Computed values

With PET-OMat-S (machine-learned potential), we obtain for AgCu$_2$Al$_3$ in P4/mmm a formation energy from the elements of -0.12 eV per atom.
Calculations on KMgYN$_2$ in P-4m2 (at 4 GPa) with TPSS (remark: doubtful) yield a directional harmonic mean hole mass ⟨1/m$_h$*⟩⁻¹ of 2.683 m_e.
Calculations on In$_4$PAs$_3$ in Pmm2 ((001)-plane biaxial strain: +2.4%) with PBE (remark: without LO-TO splitting) yield a highest-frequency Γ mode without LO–TO splitting of 281 1/cm.
Calculations on Rb$_4$TiPtH$_{12}$ in P-3m1 with PBEsol yield a ρ$_{calc}$ of 3.566 g cm⁻³, a nearest-neighbor distance averaged over all atoms of 2.005 Å, a lattice constant a of 5.804 Å, a c of 9.529 Å and an average first-shell bond length around the H site of 1.736 Å.
Calculations on ScInAl$_2$O$_6$ in R3 with PBE yield a m$_e$* of 0.39 m_e.
As measured, unstrained SiC (4H, P63mc) has a hole mass of 1 m_e (density-of-states). Calculations on 4H-carborundum (biaxially strained by +2% in the (0001) plane, cell otherwise fixed) with GFN1-xTB (tight binding) yield a directional harmonic mean hole mass ⟨1/m$_h$*⟩⁻¹ of 0.878 m_e, an energy relative to the unstrained structure of 14.09 meV per atom and an average in-plane normal stress (+ tensile, − compressive) of 9.573 GPa.
When Mg2Ge (Fm-3m) is measured, the hole mass is 0.31 m_e (quoted in a review). With r2SCAN+rVV10, we obtain for antifluorite dimagnesium germanide a directional harmonic mean hole mass ⟨1/m$_h$*⟩⁻¹ of 0.201 m_e.
Calculations on GdBi$_2$O$_4$I in P4/mmm (at 6 GPa) with PBEsol yield a volume change of -7.309 %.